DFT results

Calculations on In2ScAlO6 in R-3 with DFT-r2SCAN yield an average volume per atom of 11.2 Å3/atom.
Calculations on H3SBr in R3m (-1.5% axial strain in the [1-100] direction) with rVV10 yield an average volume per atom of 15.2 Å3/atom.
With r2SCAN+SOC, we obtain for AgCu2Al3 in P-3m1 an average volume per atom of 14.1 Å3/atom.
Calculations on PbO in Pnma (-3% biaxial strain in the (100) plane) with r2SCAN+rVV10 yield an average volume per atom of 18.1 Å3/atom. When unstrained PbO (P4/nmm) is measured, the volume is 19.64 Å³/atom (2 K, diffraction).
Calculations on SrPtAl3 in I4mm with DFT-r2SCAN yield an average volume per atom of 20.7 Å3/atom.
With BLYP, we obtain for SnSi3 in R3m an average volume per atom of 25.4 Å3/atom.
Calculations on Pb3SeTe2 in P-3m1 with PET-OMAD-S (machine-learned potential) yield an average volume per atom of 31.7 Å3/atom.
Calculations on SrCuP in P-6m2 with DFT-r2SCAN yield an average volume per atom of 20.8 Å3/atom.
With DFT-PBEsol, we obtain for Mg5Zn2O7 in I4/mmm an average volume per atom of 9.5 Å3/atom.
Calculations on Cr7Ir in I4/mmm with mBEEF (remark: doubtful) yield an average volume per atom of 13.0 Å3/atom.
With optB88-vdW, we obtain for Ru2NiAl3 in P4/mmm an average volume per atom of 13.1 Å3/atom.
With DFT-PBEsol, we obtain for ZrV3N4 in I4/mmm an average volume per atom of 9.4 Å3/atom.
With DFT (LDA), we obtain for GaAlSSe2 in Cc an average volume per atom of 22.7 Å3/atom.
With DFT-PBEsol, we obtain for NbPt2Zn3 in P4/mmm an average volume per atom of 14.5 Å3/atom.
With DFT-HSE06, we obtain for Ta4WMo in P4/mmm an average volume per atom of 17.2 Å3/atom.
With DFT-HSE06, we obtain for Cd3Zn3SeTe5 in P3m1 (1 GPa) an average volume per atom of 30.5 Å3/atom.